At the MACE-MPA-0 (machine-learned potential) level, Sr2TiLaO6 (No. 225) shows an atomic volume of 16 A^3/atom.
According to GW (G0W0 from PBEsol), GeSi11 (Cm) (+3.6% biaxial strain in the (001) plane) has a calculated band-gap energy of 0.5 eV.
At the DFT (PBE) level, ordered Ta0.25Nb0.75Se2 (No. 10) (+1.5% (100) biaxial strain) shows an electronic DOS in a window of about ±0.4 eV centered on the Fermi energy of 0.660 states/eV per atom.
According to PW91, ZrTi3O8 (Cm) (+3% uniaxial strain along [100]) has an atomic volume of 13 A^3/atom.
At the DFT (PBE) level, LaNi2Si2 (No. 139) (external pressure of 3 GPa) shows a lattice parameter a of 4.091 Å, a ρ of 6.466 g/cm³, an average nearest-neighbor distance ⟨d_NN⟩ of 2.501 Å and a mean La-site bond distance (CN = 16) of 3.154 Å. Experimentally, LaNi2Si2 (BaAl4 type, I4/mmm) at ambient pressure has a = 4.111, c = 9.69 Å.
At the DFT (LDA) level, Sr2HfNbO6 (No. 123) shows an enthalpy of formation of -3.4 eV/atom.
At the DFT (PBEsol) level, ordered AlP0.6As0.4 (No. 160) (+3% (0001) biaxial strain) shows an ε_⊥ (normal to the (0001) plane) of -1.565 %.
At the DFT (PBEsol) level, NaH2P3O9 (P-1) shows a calculated minimum direct band gap of 5.491 eV.
According to MS2, ordered Na0.75Rb0.25F (No. 74) (Imma ordered phase, 50% dissimilar pairs) (remark: doubtful: it includes the strain energy of another functional's geometry) has an enthalpy of formation of -2.5 eV/atom.
According to DFT (PBEsol), ordered Mg0.2Zn0.8O (No. 160) (+2% biaxial strain parallel to (10-10), zero out-of-plane strain) has an average electron effective mass of 0.16 m_e.
According to HSE06@PBE, ordered Sn0.5Ge0.25Si0.25O2 (No. 5) has a calculated minimum direct band gap of 4.449 eV.
According to DFT (PBE), a 2D sheet of ordered Hf0.5Zr0.5Sn2S6 (uniaxial ε = +1% along the shortest lattice translation) has an average electron effective mass of 0.67 m_e.
According to DFT (PBEsol), TaWCr2P4 (No. 38) (external pressure of 3 GPa) has an electronic DOS in a window of about ±0.2 eV centered on the Fermi energy of 0.441 states/eV per atom.
At the GFN1-xTB (tight binding) level, AgCl (No. 186) shows an atomic volume of 28 A^3/atom. When AgCl (Fm-3m) is measured, the volume is 21.33 Å³/atom (diffraction).
At the DFT (PBEsol) level, Cr2VTe4 (C2/m) (-3% biaxial strain in the (001) plane, other dimensions held) shows an average nearest-neighbor distance ⟨d_NN⟩ of 2.642 Å, a shortest Cr–X distance (X in the first shell) of 2.632 Å and a longest Cr bond length in the first coordination shell of 2.923 Å.
At the r2SCAN+D3(BJ) level, demicheleite-(Cl) (BiSCl) (external pressure of 1.5 GPa) shows an atomic volume of 24 A^3/atom. When BiSCl (Pnma) at ambient pressure is measured, the volume is 25.33 Å³/atom (diffraction).